HSE06 with spin-orbit coupling gives Ga2 O4 Pb1 (No. 40) a fraction of the CBM spin texture along a single axis (HSE06) of 100 %, a HSE06 spin splitting at the conduction band minimum of 241 meV, a HSE06 band-gap energy (SOC included) of 4.54 eV, a HSE06 share of the spin texture along one axis near the VBM of 67 %, a VBM spin splitting (HSE06) of 10 meV and an α<sub>R</sub> (CBM, HSE06) of 1.13 eV Å.

BEEF-vdW gives Ge2 Mg1 Sr2 (No. 127) (compare: mixture) a DFT formation energy E<sub>form</sub> (BEEF-vdW) of -0.468 eV atom⁻¹, a Bayesian error estimate for the energy of formation (BEEF-vdW) of 0.103 eV atom⁻¹, an ensemble error estimate for the energy with respect to the mixture of competing phases of 14 meV/atom and a fraction of the ensemble in which it is lower in energy than the mixture of competing phases of 0.0 %.

r2SCAN+rVV10 gives chalcopyrite AgAlTe<sub>2</sub> a theoretical Kane energy E<sub>P</sub> of the lowest direct interband transition of 3.53 eV.

GGA-PBE predicts that K1 Te1 (No. 194) has a theoretical density of 3.21 g cm⁻³, a signed distance to the hull of all other phases (positive above) of -7 meV/atom and an atomisation energy per atom of 2.49 eV atom⁻¹.

r²SCAN gives BaZn3V2O8(OH)2 (R-3m) an electronic part of the relative permittivity at the r²SCAN level of 3.79.

linear response in LDA gives C1 N1 Zr2 (No. 166) a max. Stoner factor of 0.34.

a learned potential, which relaxed it where DFT didn't predicts that Al3 Li2 Re1 (No. 164) has a volume after relaxation with a machine-learning potential only of 14.27 Å^3/atom, a formation energy ΔE<sub>f</sub> predicted by a machine-learned interatomic potential (MLIP) for its own relaxed structure of -0.164 eV atom⁻¹ and a ML-potential energy above competing phases at the potential's own optimised structure of 97 meV/atom.

When O1 Pb1 (P4/nmm) is measured, the smallest direct gap is 2.84 eV (300 K, optical absorption). HSE06 gives O1 Pb1 (No. 129) a theoretical minimum direct energy gap of 3.15 eV.

r²SCAN gives F4 Li1 Sc1 (No. 140) a net spin moment of 0.00 Bohr magnetons per atom.

time-dependent r2SCAN gives Al1 Be1 Os2 (No. 225) an energy of the dominant peak in the electron energy-loss spectrum from time-dependent DFT of 24.5 eV.

HSE06+D3 predicts that Si3H2S (P21/m) has a theoretical electronic band gap of 1.73 eV.

r²SCAN predicts that Ba3Cu2Sc2O5S2 (I4/mmm) has a theoretical density of 5.50 g cm⁻³, a signed distance to the hull of all other phases (positive above) of 27 meV/atom and an atomisation energy per atom of 5.65 eV atom⁻¹.

r²SCAN gives NaZnF3 (Pnma) a net spin moment of 0.00 Bohr magnetons per atom.

r2SCAN+rVV10 predicts that Chevrel-phase Mo<sub>3</sub>Te<sub>4</sub> has an E<sub>form</sub> of -0.29 eV atom⁻¹.

In experiments on NdB4 (P4/mbm), the formation enthalpy is -266 kJ/mol (give or take 0.016, at 298 K). r2SCAN+rVV10 predicts that NdB4 (P4/mbm) has an E<sub>form</sub> of -0.65 eV atom⁻¹.

a learned potential, harmonic, on a structure that the potential relaxed and DFT didn't gives Bi1 F1 O3 Te1 (No. 4) a lowest Γ-point optical phonon frequency from a machine-learned potential (negative if imaginary) of 68 cm⁻¹, a ML-potential frequency of the top Gamma-point phonon excluding the LO shift of 771 cm⁻¹, a minimum phonon frequency over cell-doubling q-points with a machine-learned interatomic potential (negative values denote imaginary frequencies) of 43 cm⁻¹, a largest imaginary phonon frequency from a machine-learning potential (given as negative, 0 if none) of 0 cm⁻¹, a maximum phonon frequency (machine-learning potential) of 813 cm⁻¹ and an average phonon frequency from a machine-learning interatomic potential of 294 cm⁻¹.

vdW-DF3-opt2 gives As2 Cs2 Ga1 Na1 (No. 72) an E<sub>form</sub> of -0.56 eV atom⁻¹.

r2SCAN with spin-orbit coupling gives Cu1 N1 Sr1 (No. 131) (temperature: 300, doping: 20) an electron conductivity effective mass m*<sub>c</sub> (n = 10²⁰ cm⁻³, T = 300 K) of 0.31 m0, a hole conductivity effective mass m*<sub>c</sub> (p = 10²⁰ cm⁻³, T = 300 K) of 0.85 m0, a p-type PF_max (300 K, τ = 10 fs) of 27.5 μW/(cm K²) and a best-axis power factor S²σ at optimal hole doping at 300 K for a relaxation time of 10 fs of 39.7 μW/(cm K²).

G0W0@r2SCAN, before the exciton predicts that Be2 Mg1 P2 (No. 164) has a theoretical G₀W₀ quasiparticle gap (excitonic effects neglected) of 1.69 eV.

r2SCAN, from the Fermi surface predicts that Os1 Si2 Y2 (No. 12) has a mean plasma frequency of 2.05 eV.

r2SCAN+rVV10 gives B2SO6 (C2) (remark: without LO-TO splitting) an ω<sub>max</sub>(Γ) of 1502 cm⁻¹.

HSE06 gives K2Na2CdP2 (R-3m) a theoretical electronic band gap of 1.31 eV.

GGA-PBEsol gives La3Al2Si2 (Immm) (remark: the magnetic order is undecided) a net spin moment of 0.06 Bohr magnetons per atom.

r²SCAN gives tetragonal RbTaO<sub>3</sub> a theoretical density of 7.86 g cm⁻³, a signed distance to the hull of all other phases (positive above) of 21 meV/atom and an atomisation energy per atom of 6.28 eV atom⁻¹.

a learned potential, quasi-harmonic to first order, on a structure that the potential relaxed and DFT didn't gives Cd6 Tm2 Zn1 (No. 12) an average linear thermal expansion coefficient at 300 K (machine-learning potential) of 20.0 ppm/°C, a Grüneisen parameter γ at 300 K (MLIP) of 2.12 and an α<sub>V</sub> K<sub>T</sub> (300 K, ML potential) of 4.04 MPa/K.

phonons alone in r2SCAN, at 300 K gives BaPdGa3 (Cmcm) an electronic mean free path ℓ at T = 300 K calculated with r²SCAN of 8.6 nm.

an independent-particle absorption spectrum (r2SCAN+D4, shifted to HSE06's gap) gives Cl4 O1 Si4 (No. 6) (remark: by direct transitions alone, 0.28 eV above the indirect gap) a threshold energy hν for an absorption coefficient of 1 per micron of 2.25 eV.

r2SCAN+rVV10, averaged at 300 K predicts that Cd1 P2 S6 Zn1 (No. 5) has an avg. m<sub>h</sub>* of 1.023 m0.

r2SCAN, for one domain at 0 K gives Na3 Nb1 O4 (No. 31) a magnitude of the longitudinal piezoelectric coefficient d<sub>33</sub> along c of 50.0 pC/N.

r²SCAN gives N2 S1 Sc3 (No. 164) a r2SCAN resistivity of a square wire of width 8 nm at 300 K of 26.5 μΩ-cm and a phonon-limited resistivity–density product at 300 K of 65.8 μΩ cm g/cm³.

r²SCAN predicts that Cl3 Li1 Ra1 (No. 221) has an E<sub>form</sub> of -2.55 eV atom⁻¹.

isotropic Eliashberg theory in PBEsol gives Al1 Li3 (No. 225) a superconducting critical temperature T<sub>c</sub> from the isotropic Eliashberg equations of 1.6 K.